Simulation summary

We ran GGA-PBE on hexagonal S1 Te1 Ti1 (P-6m2, hexagonal) and found that its calculated bandgap energy is 0.0 eV.
We ran DFT-LDA on WAl (Cmme) and found that its mean atomic volume is 15 Å³/atom.
We ran PET-OMat-S (machine-learned potential) on trigonal ordered In0.5Ga0.5P0.5Sb0.5 (P3m1, trigonal) (-1.2% biaxial strain parallel to (0001)) and found that its lowest zone-centre optic mode frequency (negative when imaginary) is 43.00 1/cm.
We ran EAM (force field) on tetragonal Al1 Ni6 Pd1 (P4/mmm, tetragonal) (+1.6% biaxial strain parallel to (001)) and found that its mean atomic volume is 12 Å³/atom.
We ran r²SCAN+rVV10 on monoclinic ordered In0.5Al1.5BN3 (Cm, monoclinic) and found that its mean atomic volume is 12 Å³/atom.
We ran PET-OMat-S+D3(BJ) (machine-learned potential) on hexagonal C2 Ge1 Ti1 (P6_3mc, hexagonal) (+1.6% biaxial strain parallel to (0001)) and found that its lowest zone-centre optic mode frequency (negative when imaginary) is 79.56 1/cm.
When Fe3Co3Si2 (R3m) is calculated with GGA-PBEsol, the net magnetic moment μ is 1.3 μB/atom. In experiments on Fe1.5Co1.5Si (alloy, Fm-3m), the saturation moment per atom is 1.405 μB (1.8 K, SQUID magnetometry).
When rhombohedral C2 Fe1 Li1 O6 (R32, rhombohedral) is calculated with GGA-PBE (remark: doubtful), the hole conductivity effective mass (directional harmonic mean) is 3.007 m_0.
We ran PBE+D3(BJ) on trigonal Re1 S3 Se1 Sn1 (P3m1, trigonal) (+1.5% biaxial strain parallel to (0001)) and found that its mean atomic volume is 21 Å³/atom.
We ran GGA-PBE on cubic Pb3 Sr4 (I-43d, cubic) (remark: doubtful) and found that its mean atomic volume is 39 Å³/atom.
When cubic Au3 Cd1 (Pm-3m, cubic) (P = 6 GPa) is calculated with PET-OMAD-S (machine-learned potential), the lowest zone-centre optic mode frequency (negative when imaginary) is 85.12 1/cm.
When tetragonal Cr1 Mo1 S6 (P4/mmm, tetragonal) (P = 4 GPa) is calculated with vdW-DF-C09, the spin polarization ratio near the Fermi energy is 21.48 % and the maximum spin magnetic moment on a single atom is 0.683 μ_B.
When a sheet of Bi1 Br6 V1 is calculated with GGA-PBE, the lattice constant a is 7.038 Å, the mean nearest-neighbour distance is 2.602 Å, the thickness d from the bottommost to the topmost atom is 3.027 Å, the minimum distance from Bi to its nearest neighbors is 2.884 Å and the maximum distance from Bi to its first-shell neighbors is 2.884 Å.
When Na2H3CO4F (P21/m) (+2% biaxial strain in the (010) plane) is calculated with r²SCAN (remark: doubtful), the hole conductivity effective mass (directional harmonic mean) is 6.476 m_0.
When trigonal Al2 C4 Ti3 W3 (P-3m1, trigonal) (under biaxial strain of -2.25% in the (10-10) plane, other dimensions fixed) is calculated with GGA-PBE, the mean nearest-neighbour distance is 2.200 Å, the minimum distance from Al to its nearest neighbors is 2.734 Å and the maximum distance from Al to its first-shell neighbors is 3.010 Å.
We ran PBE0@PBE on Mg2CdGe3O6 (Cm) and found that its calculated minimum vertical band gap is 3.583 eV.
When tetragonal ordered LiTa0.5Nb0.5O3 (P4/m, tetragonal) is calculated with HSE06@PBE, the calculated bandgap energy is 3.9 eV.
When tetragonal La1 Ni1 Si1 (I4_1md, tetragonal) is calculated with DFT-LDA, the mean atomic volume is 19 Å³/atom.
We ran GGA-PBEsol on tetragonal As1 Mg1 Na1 (P4/nmm, tetragonal) (P = 0.5 GPa) (remark: doubtful) and found that its orientationally averaged electronic relative permittivity ε_r,∞ is 8.159.
When Ag2CuAl (Pmm2) (on the lattice of Ag2CuSn) is calculated with GGA-PBE, the mean nearest-neighbour distance is 2.766 Å and the mean bond length between the Al site and its 12 nearest neighbours is 2.943 Å.
We ran GGA-PBEsol on orthorhombic Co3 Fe3 Ni2 (Pmmm, orthorhombic) and found that its lattice constant a is 3.441 Å, its cell length b is 3.497 Å, its lattice constant c is 7.090 Å, its ρ_calc is 8.987 g/cm³, its mean nearest-neighbour distance is 2.450 Å and its minimum distance from Fe to its nearest neighbors is 2.444 Å.
We ran GGA-PBE on monoclinic ordered NbAs0.25P0.75 (Cc, monoclinic) (ordered, space group Cc, 50% unlike pairs) and found that its mean atomic volume is 16 Å³/atom.
We ran r²SCAN on orthorhombic Al1 Ga2 In3 Sb6 (C222, orthorhombic) and found that its transverse sound velocity v_t of the polycrystalline aggregate is 2.252 km s⁻¹ and its elastic-constant Debye temperature T_D is 234.8 K.
When W3MoS8 (Imm2) (+1.6% biaxial strain in the (010) plane) is calculated with MACE-MPA-0+D3(BJ) (machine-learned potential), the strain-induced change in total energy is 8.934 meV/atom and the average in-plane normal stress (+ tensile, − compressive) is 4.803 GPa.
We ran r²SCAN on orthorhombic Ni1 O4 Rb1 Si1 (Pna2_1, orthorhombic) and found that its maximum spin magnetic moment on a single atom is 2.000 μ_B.
We ran rev-vdW-DF2 on CdI2-type platinum diselenide (remark: without LO-TO splitting) and found that its ω_max(Γ) is 219 1/cm.
When rhombohedral C1 Ga4 (R-3m, rhombohedral) is calculated with MACE-MPA-0 (machine-learned potential) (remark: without LO-TO splitting), the ω_max(Γ) is 282 1/cm.
We ran MACE-MPA-0 (machine-learned potential) on rhombohedral ordered Hf0.4Zr0.6O2 (R-3m, rhombohedral) and found that its mean atomic volume is 11 Å³/atom.
We ran GGA-PBEsol on orthorhombic ordered Ta0.5Nb0.5C (Pmm2, orthorhombic) and found that its bulk modulus B is 299 GPa.
When anatase TiO2 (I41/amd) (+1% biaxial strain in the (001) plane) is calculated with r²SCAN, the mean atomic volume is 11 Å³/atom. In the lab, unstrained TiO2 (I41/amd) shows a volume of 11.17 Å³/atom (diffraction).
When rhombohedral C1 Si1 Sn2 (R3m, rhombohedral) is calculated with GGA-PBEsol, the DOS within ~0.2 eV of E_F is 0.206 states/eV per atom and the mean Fermi velocity ⟨v_F⟩ is 4.208 10⁵ m/s.
We ran GGA-PBEsol on Ba2S3 (I41md) (+3% uniaxial strain along [001]) and found that its conduction-band effective mass is 0.61 m_0.